When CdHgTe2 [Pnma, orthorhombic] is calculated with GGA-PBEsol, the lattice constant a is 11.62 Å, the lattice constant b is 4.602 Å, the lattice constant c is 12.03 Å, the density is 5.870 g/cm³, the mean distance to the nearest neighbour is 2.753 Å and the shortest distance between two atoms is 2.748 Å.
When neutral v_Au in LaAu2Zn2 [I4/mmm, tetragonal] (25-atom cell) is calculated with GGA-PBEsol, the density of states within about 0.4 eV of the Fermi level is 0.561 states/eV per atom.
We ran GGA-PBEsol on Ag_Ni (site 1 of 5) in VNi14Ga [P4/mmm, tetragonal] (1 in 28) and found that its substitution energy is 0.89 eV.
When the (110) facet of VCo2Ga3 [P4/mmm, tetragonal] (7.9 Å film) is calculated with SOGGA, the work function is 4.61 eV.
We ran r2SCAN+rVV10 on the (100) facet of Ta2AlO6 [P4_2/mnm, tetragonal] (9.3 Å film) and found that its surface energy is 1.34 J/m².
When the (100) facet of PtNiGa [C2/m, monoclinic] (12.0 Å film) is calculated with GGA-PBEsol, the work function is 4.88 eV.
We ran r²SCAN on a slab model of the (100) surface of CaCo4As2 (about 14 Å thick (on the ordered crystal's own axes), with P for the outermost As) (remark: doubtful) and found that its work function is 4.56 eV.
We ran r²SCAN on Ag3Sn [P6_3/mmc, hexagonal] and found that its volume is 18.9 Å³ per atom. Measurements on Ag3Sn (Pmmn) find a volume of 18.49 Å³/atom (diffraction).
When the (010) facet of Cd5S2SeTe2 [Cm, monoclinic] (4.3 Å film) is calculated with DFT-LDA (remark: doubtful: it includes the strain energy of another functional's geometry), the surface energy is 0.34 J/m².
When Hf3Nb4C2N5 [Cm] is calculated with GGA-PBEsol, the density of states within about 0.4 eV of the Fermi level is 0.339 states/eV per atom.
When the (001) surface of PbTe2 [Pa-3] (11.4 Å film) is calculated with WC, the ionization potential is 4.12 eV.
We ran r²SCAN on InScO3 [R3m, rhombohedral] and found that its lattice constant a is 3.437 Å, its lattice constant c is 18.94 Å, its density is 5.343 g/cm³, its mean distance to the nearest neighbour is 2.088 Å and its shortest distance between two atoms is 1.985 Å.
We ran BEEF-vdW on Hf_W (site 1 of 2) in TaW2MoP4 [P3m1, trigonal] (1 in 8) (remark: doubtful: it includes the strain energy of another functional's geometry) and found that its substitution energy is -1.72 eV.
When the (100) facet of HfZr5C4 [C2/m, monoclinic] (13.9 Å film) is calculated with r²SCAN, the calculated band gap is 0.00 eV.
We ran TM on neutral v_C (next to 2 C) in GeSi8C3 [Pmm2, orthorhombic] (48-atom cell, from the pure elements) (remark: doubtful: it includes the strain energy of another functional's geometry) and found that its defect formation energy is 1.14 eV.
When the (010) facet of Cd2ZnSeTe2 [Cm, monoclinic] (4.4 Å film) is calculated with HSE, the mean distance to the nearest neighbour is 2.536 Å, the distance between the film's outermost nuclei is 2.905 Å and the shortest distance between two atoms is 2.411 Å.
When Lu_Y (next to 4 P) in Y4AsP2 [P2_1/m, monoclinic] (1 in 16) is calculated with r²SCAN, the density of states within about 0.4 eV of the Fermi level is 0.536 states/eV per atom.
When a neutral Sr interstitial in BaSr2Hf3O9 [P4/mmm] (30-atom cell, from the pure elements) is calculated with r²SCAN, the defect formation energy is 7.63 eV.
When the (100) surface of KGeNO [Pca21] (5.7 Å film) is calculated with r2SCAN+rVV10, the surface energy is 1.02 J/m².
We ran PET-OMAD-S (machine-learned potential) on neutral v_In (next to 4 As) in In4Ga2PAs5 [C2, monoclinic] (36-atom cell, from the pure elements) and found that its defect formation energy is 2.86 eV.
When a (10-10) film of Sr2Cu3Al6 (about 13 Å thick (on the ordered crystal's own axes), with Au for the outermost Cu) is calculated with DFT-LDA, the density of states within about 0.2 eV of the Fermi level is 0.416 states/eV per atom.
When the (110) facet of MnAu4Ag [P4/mmm, tetragonal] (9.5 Å film) is calculated with HSEsol (remark: not the ground state), the density of states within about 0.2 eV of the Fermi level is 0.316 states/eV per atom, the spin polarisation near the Fermi level is -4.11 % and the largest spin moment on one atom is 4.614 μB.
We ran OFR2 on Pb_Pt in PtTe2 [P-3m1, trigonal] (1 in 9) and found that its density of states within about 0.4 eV of the Fermi level is 0.409 states/eV per atom.
When CaRh2GaGe [I4mm] is calculated with MACE-MPA-0 (machine-learned potential), the elastic constant C44 is 36.93 GPa, the Poisson's ratio (Hill average) is 0.287, the longitudinal speed of sound in a polycrystal is 4.347 km/s, the transverse speed of sound in a polycrystal is 2.374 km/s and the elastic Debye temperature is 297.6 K.